Formula & Symmetry & Case & Method & Result & measured \\
\hline
ScInS3 & P2_1/m, #11 & +0.75% uniaxial strain along [010] & DD-RSH-CAM & calculated band gap E_g 3.4 eV & - \\
CsPbI3 & I4/mcm, #140 & - & DFT-HSE06 & atomic volume 50 Å³ per atom & CsPbI3 (Pnma): volume 47.46 Å³/atom (295 K, diffraction) \\
ZnGeO3 & Amm2, #38 & - & RPA@r2SCAN & formation enthalpy -1.8 eV per atom & - \\
ordered CuGaSe1.5Te0.5 & C2, #5 & - & DFT-PBEsol & formation enthalpy -0.4 eV per atom & - \\
Ca2PbCl6 & C2/m, #12 & - & r2SCAN+rVV10 & calculated band gap E_g 4.1 eV & - \\
GaN & R3m & on the lattice of AlN & DFT-HSE06 & calculated minimum vertical band gap 3.720 eV & unstrained GaN (hexagonal, P63mc): band gap 3.4 eV \\
HfSi2C3 & P3m1, #156 & - & DFT-r2SCAN & hole conductivity effective mass (directional harmonic mean) 0.511 m0 & - \\
RuSn & P63/mmc & - & DFT-r2SCAN & density ρ 9.320 g/cm^3; mean distance to the closest neighbouring atom 2.660 Å; lattice constant a 4.186 Å; unit-cell parameter c 5.160 Å; average of the 8 shortest interatomic distances from the Ru site 2.700 Å & - \\
Ni2B & I4/mcm, #140 & -2.4% uniaxial strain along [001] & PET-OMAD-S (machine-learned potential) & lowest optical phonon frequency at Γ (imaginary shown as negative) 149.1 1/cm & - \\
Al6GaP3As4 & R3m, #160 & - & rVV10 & calculated band gap E_g 1.2 eV & - \\
NaLi2BrI2 & I4/mmm & at 1 GPa & DFT-PBEsol & total (electronic + ionic) dielectric constant 12 & - \\
ordered AlSe0.5S0.5 & Cm, #8 & - & DFT (LDA) & electron effective mass m* 0.46 m0 & - \\